{"formula": "zinc-blende ZnS(110) surface", "sg": "F-43m", "case": "9.6 Å thick layer", "xc": "PBEsol+D3", "ionization potential [eV]": 6.14, "lab value": "ionisation energy = 7.5 eV ((110) face, photoemission)"}
{"formula": "platinum(II) sulfide", "case": "slab cut parallel to the (101) plane, ~9 Å thick", "xc": "PBEsol", "ionization potential [eV]": 5.42}
{"formula": "AgBiCl4", "case": "sheet", "xc": "PBE", "ionization potential [eV]": 6.20}
{"formula": "Cs4CdAsP", "sg": "R3m", "case": "(11-20) surface, 12.4 Å film", "xc": "r2SCAN", "ionization potential [eV]": 2.24}
{"formula": "germanium selenide", "case": "freestanding sheet", "xc": "PBEsol", "ionization potential [eV]": 4.70}
{"formula": "Bi5SbTe9", "sg": "Cm", "case": "freestanding sheet, 2L", "xc": "PBE+D3(BJ)", "ionization potential [eV]": 4.90}
{"formula": "ferroelectric LiNbO3", "sg": "R3c", "case": "(11-20) surface, 7.6 Å film", "xc": "PBEsol", "ionization potential [eV]": 7.30}
{"formula": "TeSe(100) surface", "sg": "C2", "case": "16.7 Å thick layer", "xc": "PBE", "ionization potential [eV]": 5.18}
{"formula": "polar orthorhombic hafnium oxide(100) surface", "sg": "Pca2_1", "case": "5.2 Å thick layer", "xc": "HSE06@PBE", "ionization potential [eV]": 8.62}
{"formula": "HgCd2S2Se(11-20) surface", "sg": "P3m1", "case": "6.3 Å thick layer", "xc": "PBEsol", "ionization potential [eV]": 5.65}
{"formula": "LiAgF4", "sg": "P21/c", "case": "(001) surface, 8.1 Å film", "xc": "rev-vdW-DF2", "ionization potential [eV]": 9.39}
{"formula": "SrAgSeF(100) surface", "sg": "P4/nmm", "case": "10.5 Å thick layer", "xc": "PBEsol", "ionization potential [eV]": 3.84}